## face-centered cubic Ir, under biaxial strain of -3% in the (001) plane
optB88-vdW results
average DOS within approximately ±0.2 eV of the Fermi level: 0.937 states/eV per atom
average electron speed at the Fermi level: 7.870 10⁵ m/s
free-carrier plasma energy averaged over all directions: 10.82 eV
in-plane Drude plasma frequency: 10.65 eV
ω_p ∥ c: 11.15 eV
ρ × λ (directional average): 3.602 10⁻¹⁶ Ω m²
lab value: Ir (Fm-3m): product of resistivity and mean free path = 3.8 10⁻¹⁶ Ω m² (film, 295 K, by Fuchs' model, Fuchs-Sondheimer fit of resistivity against thickness)

## Mo3NbN4 (P-6m2)
r²SCAN results
average DOS within approximately ±0.2 eV of the Fermi level: 0.331 states/eV per atom
G_VRH: 229.2 GPa
Hill-averaged Young's modulus: 566.6 GPa
elastic stiffness c11: 618.9 GPa
elastic stiffness c12: 193.7 GPa
elastic stiffness c13: 216.6 GPa

## NiAs-type PbPt
LDA results
average DOS within approximately ±0.2 eV of the Fermi level: 0.495 states/eV per atom
average electron speed at the Fermi level: 7.801 10⁵ m/s

## hcp Ru (P63/mmc)
LDA results
average DOS within approximately ±0.2 eV of the Fermi level: 0.741 states/eV per atom
average electron speed at the Fermi level: 7.196 10⁵ m/s
G_VRH: 220.4 GPa
Hill-averaged Young's modulus: 552.3 GPa
elastic stiffness c11: 658.0 GPa
elastic stiffness c12: 227.0 GPa
lab value: shear modulus = 173 GPa (hcp, 298 K, annealed), Young's modulus = 430 GPa, C11 = 562.6 GPa (hcp, single crystal, 298 K, adiabatic), C12 = 187.8 GPa (hcp, single crystal, 298 K, adiabatic)

## Ti (Fm-3m), pressure: 8 GPa
r²SCAN results
average DOS within approximately ±0.2 eV of the Fermi level: 1.457 states/eV per atom
average electron speed at the Fermi level: 3.816 10⁵ m/s
free-carrier plasma energy averaged over all directions: 6.120 eV
ρ × λ (directional average): 5.458 10⁻¹⁶ Ω m²
lab value: Ti (P63/mmc) at ambient pressure: plasma energy = 2.52 eV (Drude fit by eye to infrared optical constants)

## AuLuGe (P63mc), under biaxial strain of +3% in the (0001) plane
GGA-PBEsol results
average DOS within approximately ±0.2 eV of the Fermi level: 0.172 states/eV per atom
free-carrier plasma energy averaged over all directions: 1.910 eV
in-plane Drude plasma frequency: 2.121 eV
ω_p ∥ c: 1.397 eV
ρ × λ (directional average): 68.59 10⁻¹⁶ Ω m²
ρλ figure of merit for basal-plane transport: 58.32 10⁻¹⁶ Ω m²

## Sn2BaSb2 (P-3m1)
GGA-PBEsol results
average DOS within approximately ±0.2 eV of the Fermi level: 0.633 states/eV per atom
elastic stiffness c11: 43.74 GPa
elastic stiffness c12: 53.21 GPa
elastic stiffness c13: 19.16 GPa
elastic stiffness c33: 44.69 GPa
elastic stiffness c44: 11.52 GPa

## InP3 (R-3m)
r²SCAN results
average DOS within approximately ±0.2 eV of the Fermi level: 0.101 states/eV per atom

## anti-CdI2-type Ti2O
LDA results
average DOS within approximately ±0.2 eV of the Fermi level: 0.363 states/eV per atom
average electron speed at the Fermi level: 3.535 10⁵ m/s

## B2 AlRh (Pm-3m)
GGA-PBEsol results
average DOS within approximately ±0.2 eV of the Fermi level: 0.259 states/eV per atom
average electron speed at the Fermi level: 5.251 10⁵ m/s
free-carrier plasma energy averaged over all directions: 4.907 eV
ρ × λ (directional average): 17.04 10⁻¹⁶ Ω m²

## TiZrHfN3 (I4mm)
GGA-PBE results
average DOS within approximately ±0.2 eV of the Fermi level: 0.346 states/eV per atom

## GaPtLi2 (F-43m)
GGA-PBEsol results
average DOS within approximately ±0.2 eV of the Fermi level: 0.335 states/eV per atom
average electron speed at the Fermi level: 8.752 10⁵ m/s
G_VRH: 36.56 GPa
Hill-averaged Young's modulus: 96.93 GPa
elastic stiffness c11: 111.9 GPa
elastic stiffness c12: 83.12 GPa

## Ta2VC3 (P-3m1), using the ZrTa2C3 cell parameters
rev-vdW-DF2 results
average DOS within approximately ±0.2 eV of the Fermi level: 0.503 states/eV per atom

## LaIn3 (Pm-3m), +4.5% uniaxial strain along [110], other dimensions held
PBE+D3(BJ) results
average DOS within approximately ±0.2 eV of the Fermi level: 0.528 states/eV per atom
average electron speed at the Fermi level: 5.750 10⁵ m/s
axial stress under uniaxial loading (tensile positive): 3.696 GPa

## CsCl-type PdMg (Pm-3m), under biaxial strain of +2% in the (001) plane
LDA results
average DOS within approximately ±0.2 eV of the Fermi level: 0.330 states/eV per atom

## fcc Pt, [110] axis strained by +4.5%, remaining dimensions unchanged
LDA results
average DOS within approximately ±0.2 eV of the Fermi level: 1.761 states/eV per atom
average electron speed at the Fermi level: 4.291 10⁵ m/s
free-carrier plasma energy averaged over all directions: 8.765 eV
ρ × λ (directional average): 3.621 10⁻¹⁶ Ω m²
E_strain: 31.58 meV atom⁻¹
axial stress under uniaxial loading (tensile positive): 13.86 GPa
lab value: unstrained Pt (Fm-3m): plasma energy = 6.6 eV (300 K, infrared Drude fit)

## YPt2 (Fd-3m)
GGA-PBEsol results
average DOS within approximately ±0.2 eV of the Fermi level: 0.564 states/eV per atom
free-carrier plasma energy averaged over all directions: 3.725 eV
ρ × λ (directional average): 16.86 10⁻¹⁶ Ω m²

## LaH3 (Fm-3m)
LDA results
average DOS within approximately ±0.2 eV of the Fermi level: 0.088 states/eV per atom

## Li3Au (Fm-3m)
r²SCAN results
average DOS within approximately ±0.2 eV of the Fermi level: 0.302 states/eV per atom
average electron speed at the Fermi level: 7.820 10⁵ m/s
free-carrier plasma energy averaged over all directions: 6.057 eV

## D022 Ni3V
LDA results
average DOS within approximately ±0.2 eV of the Fermi level: 0.634 states/eV per atom
average electron speed at the Fermi level: 2.851 10⁵ m/s

## TiGeSi (Fdd2)
PW91 results
average DOS within approximately ±0.2 eV of the Fermi level: 0.366 states/eV per atom

## Ru2Mo (I4/mmm)
r²SCAN+SOC results
average DOS within approximately ±0.2 eV of the Fermi level: 1.232 states/eV per atom
average electron speed at the Fermi level: 4.370 10⁵ m/s

## Cu2TaHf (P-6m2)
r²SCAN results
average DOS within approximately ±0.2 eV of the Fermi level: 0.792 states/eV per atom
average electron speed at the Fermi level: 3.050 10⁵ m/s
free-carrier plasma energy averaged over all directions: 4.555 eV
in-plane Drude plasma frequency: 4.677 eV
ω_p ∥ c: 4.301 eV
ρ × λ (directional average): 9.942 10⁻¹⁶ Ω m²

## hexagonal WC (P-6m2), +2.4% uniaxial strain along [0001], other dimensions held
GGA-PBEsol results
average DOS within approximately ±0.2 eV of the Fermi level: 0.136 states/eV per atom
free-carrier plasma energy averaged over all directions: 3.088 eV
in-plane Drude plasma frequency: 2.874 eV
ω_p ∥ c: 3.477 eV
ρ × λ (directional average): 28.67 10⁻¹⁶ Ω m²
ρλ figure of merit for basal-plane transport: 31.13 10⁻¹⁶ Ω m²

## PdF3 (R-3c)
GGA-PBE results
average DOS within approximately ±0.2 eV of the Fermi level: 0.684 states/eV per atom

## Ti2RuHfN4 (P4mm), using the HfZrTi2N4 cell parameters
r²SCAN+SOC results
average DOS within approximately ±0.2 eV of the Fermi level: 0.536 states/eV per atom

## LiInGe (F-43m), on the lattice of LiInSn
LDA results
average DOS within approximately ±0.2 eV of the Fermi level: 0.098 states/eV per atom

## Sc2C (P-3m1), using the Ta2C cell parameters
GGA-PBE results
average DOS within approximately ±0.2 eV of the Fermi level: 0.979 states/eV per atom
average electron speed at the Fermi level: 1.946 10⁵ m/s

## half-Heusler PtMgSb (F-43m)
r²SCAN results
average DOS within approximately ±0.2 eV of the Fermi level: 0.390 states/eV per atom
average electron speed at the Fermi level: 8.494 10⁵ m/s

## rock-salt ScAs (Fm-3m), +2.4% biaxial strain in the (001) plane
WC results
average DOS within approximately ±0.2 eV of the Fermi level: 0.138 states/eV per atom
free-carrier plasma energy averaged over all directions: 2.921 eV
in-plane Drude plasma frequency: 2.857 eV
ω_p ∥ c: 3.046 eV
ρ × λ (directional average): 41.17 10⁻¹⁶ Ω m²
ρλ figure of merit for basal-plane transport: 42.78 10⁻¹⁶ Ω m²

## Y2C (R-3m), +3% uniaxial strain along [0001], other dimensions held
r²SCAN results
average DOS within approximately ±0.2 eV of the Fermi level: 0.792 states/eV per atom
average electron speed at the Fermi level: 2.383 10⁵ m/s
free-carrier plasma energy averaged over all directions: 2.438 eV
in-plane Drude plasma frequency: 2.820 eV
ω_p ∥ c: 1.388 eV
ρ × λ (directional average): 20.39 10⁻¹⁶ Ω m²

## fluorite-type LuH2, pressure: 2 GPa
GGA-PBEsol results
average DOS within approximately ±0.2 eV of the Fermi level: 0.189 states/eV per atom
average electron speed at the Fermi level: 7.253 10⁵ m/s
free-carrier plasma energy averaged over all directions: 5.184 eV
ρ × λ (directional average): 13.56 10⁻¹⁶ Ω m²